monoclinic zinc(II) sulfide (ZnS) in Cm, monoclinic, neutral S self-interstitial (S_{i}), simulation box of 30 atoms
functional: HSE06@PBE
calculated widest gap near the Fermi level: 2.445 eV
calculated gap between filled and empty levels: 2.445 eV
measured: undoped ZnS (phase not stated): band gap = 3.8 eV (298 K)

YFe2B2 in I4/mmm, (100) surface, 7.2 Å film
functional: DFT-PBE
mean distance to the nearest neighbour: 2.080 Å
distance between the film's outermost nuclei: 5.160 Å
shortest distance between two atoms: 1.769 Å

rhombohedral indium gallium magnesium oxide InGaMgO4(11-20) slab in R3m, rhombohedral, 8.4 Å thick layer
functional: DFT-PBE
electron affinity: 4.00 eV

tetragonal Cs2FI(100) slab in P4/mbm, tetragonal, 8.7 Å thick layer
functional: DFT-PBEsol
mean distance to the nearest neighbour: 3.025 Å
distance between the film's outermost nuclei: 6.895 Å
shortest distance between two atoms: 2.743 Å

Ge3Si in P63mc, (10-10) surface, 10.2 Å film, hydrogen-capped
functional: WC
ionization energy: 4.36 eV

rhombohedral ordered AlP0.5Sb0.5 in R3m, rhombohedral, neutral F interstitial defect (F_{i}), 28-site supercell, all Δμ = 0 relative to the elemental phases
functional: PBE+D3
remark: doubtful: it includes the strain energy of another functional's geometry
formation energy: -3.22 eV

AgCu2Sn in Pmn21
functional: PET-OMAD-S (machine-learned potential)
shear modulus (Hill average): 32.46 GPa
Young's modulus (Hill average): 88.44 GPa

triclinic indium aluminum gallium nitride In2AlGa3N6 in P1, triclinic
functional: DFT-PBE
remark: doubtful: it includes the strain energy of another functional's geometry
energy of mixing from InAl2N3 and InGa2N3 in the Cmc21 structure: 1.758 meV/atom

orthorhombic gallium aluminum arsenide GaAl2As3 in Imm2, orthorhombic
functional: DFT-PBE
calculated smallest direct gap: 1.191 eV

D03 trimanganese silicide(110) slab, 6.0 Å thick layer
functional: DFT-PBE
mean distance to the nearest neighbour: 2.416 Å
distance between the film's outermost nuclei: 4.082 Å
shortest distance between two atoms: 2.388 Å

titania-II(010) slab in Pbcn, orthorhombic, 8.2 Å thick layer
functional: DFT-PBEsol
calculated band gap: 2.64 eV
measured: TiO2 (Pbcn): band gap = 3.18 eV (powder, nanostructure, valence-loss EELS and UV-VIS diffuse reflectance)

MgZn5O6 in P31m, (10-10) surface, 9.9 Å film
functional: DFT-PBE
surface energy: 0.90 J/m2